Computed values

[DFT (PBEsol)] Ag2FBr (#123): E_f = -0.58 eV/atom
[DFT (PBE)] Hf2S3O (P21), +2.4% biaxial strain in the (001) plane: electron band mass = 0.93 m0
[SevenNet-0 (machine-learned potential)] RbIF2 (#166): V/N = 25.6 Å3/atom
[optB88-vdW] HfMoN2 (#164), [1-100] axis strained uniaxially by +0.75% (remark: doubtful): ⟨vF⟩ = 3.426 10⁵ m/s
[PET-OMAD-S (machine-learned potential)] Cd3SeTe2 (#156): Hill shear modulus = 14.18 GPa, Young's modulus (Voigt–Reuss–Hill average) = 38.37 GPa, elastic stiffness constant C11 = 66.92 GPa, elastic stiffness constant C12 = 33.64 GPa, elastic stiffness constant C13 = 29.99 GPa, elastic stiffness constant C33 = 69.90 GPa
[DFT-LDA] Fe2SeTe (#99): E_f = -0.09 eV/atom
[DFT-LDA] Hf3Sn2Se6Te4 (P3m1) (remark: doubtful: it includes the strain energy of another functional's geometry): E_f = -0.76 eV/atom
[DFT (PBE)] RuBC (#186) (remark: doubtful): unit cell dimension c = 7.906 Å
[WC] GeTiO3 (#38) (remark: doubtful): electron band mass = 1.56 m0
[PET-OMAD-S (machine-learned potential)] MgCdSSe (#25), -1% biaxial strain parallel to (001): V/N = 25.2 Å3/atom
[r2SCAN+rVV10] TaWSe2S2, 2D slab: average DOS within approximately ±0.2 eV of the Fermi level = 0.410 states/eV per atom
[PBE+D3(BJ)] LiInO2 (#129), +1.5% biaxial strain parallel to (001): V/N = 11.8 Å3/atom
[LDA (VWN)] CuGaS2 (#123), [001] axis strained uniaxially by -0.8%: average DOS within approximately ±0.2 eV of the Fermi level = 0.370 states/eV per atom, ⟨vF⟩ = 7.168 10⁵ m/s
[DFT (PBE)] Ti4MnAs (P4/mcc): maximum local spin moment = 0.000 μ_B
[DFT (PBE)] InGaSb2 (#156), [1-100] axis strained uniaxially by -3%: unit-cell parameter a = 4.444 Å, unit cell dimension c = 7.507 Å, theoretical density = 5.426 g/cm^3, mean nearest-neighbour (NN) spacing = 2.727 Å, min. In–1NN distance = 2.801 Å, longest In bond length in the first coordination shell = 2.869 Å
[PBE+D3(BJ)] InB5N6 (#187) (remark: doubtful): E_f = 0.47 eV/atom
[DFT-LDA] VTiGe2 (#187): average DOS within approximately ±0.2 eV of the Fermi level = 0.654 states/eV per atom, ⟨vF⟩ = 3.989 10⁵ m/s
[DFT (PBEsol)] TiSi2O6 (C2): V/N = 14.8 Å3/atom
[DFT (PBEsol)] Fe6GeSi (#123): average DOS within approximately ±0.2 eV of the Fermi level = 0.809 states/eV per atom, spin polarisation in the vicinity of the Fermi level = -60.47 %, maximum local spin moment = 2.103 μ_B
[DFT (PBEsol)] MgAgPO4 (Cmcm) (remark: doubtful): hole effective mass (harmonic mean over directions) = 1.991 m0
[PET-MAD-S 1.6 (machine-learned potential)] δ-VN: Hill shear modulus = 108.6 GPa, Young's modulus (Voigt–Reuss–Hill average) = 288.9 GPa, elastic stiffness constant C11 = 546.7 GPa, elastic stiffness constant C12 = 151.2 GPa, elastic stiffness constant C44 = 71.03 GPa, ν (Hill average) = 0.330; vs expt.: shear modulus 159 GPa (isotropic average), Young's modulus 380 GPa (cubic, 298 K); VN (Fm-3m): C11 533 GPa (film, line-focus acoustic microscopy), C44 133 GPa (film, line-focus acoustic microscopy), Poisson's ratio 0.256 (film, VRH average of measured elastic constants); VN (cubic, Fm-3m): C12 142 GPa (epitaxial single-crystal film on MgO(001), 2.6 um thick, SAW velocity directional variation)
[DFT (PBE)] 24R-SiC (#160), -1.2% biaxial strain parallel to (0001): out-of-plane strain ε⊥ for the (0001) orientation = 0.236 %
[DFT (PBEsol)] NbNiAl2 (#119), sheared by +3% between the [110] and [001] axes: mean nearest-neighbour (NN) spacing = 2.661 Å, min. Ni–1NN distance = 2.663 Å, longest Ni bond length in the first coordination shell = 2.805 Å
[PET-MAD-S 1.6 (machine-learned potential)] GeSi3O8 (#65), +1.5% biaxial strain parallel to (010) (remark: without LO-TO splitting): highest phonon wavenumber at q = 0 (without LO–TO splitting) = 891 cm^-1
[PBE+D3(BJ)] stishovite (SiO2): E_f = -2.70 eV/atom; vs expt.: formation enthalpy -874.4 kJ/mol (stishovite, 298 K)
[r2SCAN meta-GGA] TiMoH (#38), (001) in-plane biaxial strain of -2.4%, no out-of-plane cell relaxation: calculated band-gap energy = 0.00 eV
[r2SCAN meta-GGA] Ba2ZrSnO6 (#225), sheared by +2.4% between the [001] and [110] axes: lowest optical-branch frequency at the BZ center (negative for an imaginary mode) = 73.86 cm^-1, orientationally averaged electronic relative permittivity εr,∞ = 4.277, n∞ (orientational average) = 2.068
[PBE+D3(BJ)] In2Bi2Te3 (#166), in the unit cell of Al2Bi2Te3: average DOS within approximately ±0.2 eV of the Fermi level = 0.418 states/eV per atom
[WC] TiCoCu2 (#47), [100] axis strained uniaxially by +1.5%: average DOS within approximately ±0.2 eV of the Fermi level = 0.665 states/eV per atom, ⟨vF⟩ = 2.994 10⁵ m/s, spin polarisation in the vicinity of the Fermi level = -21.70 %, maximum local spin moment = 0.550 μ_B
[PBE+D3(BJ)] LiBiO2 (P4mm), +4.5% biaxial strain in the (100) plane, other dimensions held (remark: without LO-TO splitting): highest phonon wavenumber at q = 0 (without LO–TO splitting) = 443 cm^-1
[Stillinger-Weber (force field)] CdZnTe2 (P-4m2), -1.6% uniaxial strain along [001]: V/N = 30.9 Å3/atom
[DFT (PBEsol)] Sc3InAl2N6 (#8), (001) in-plane biaxial strain of +1.5%, no out-of-plane cell relaxation: electron band mass = 0.49 m0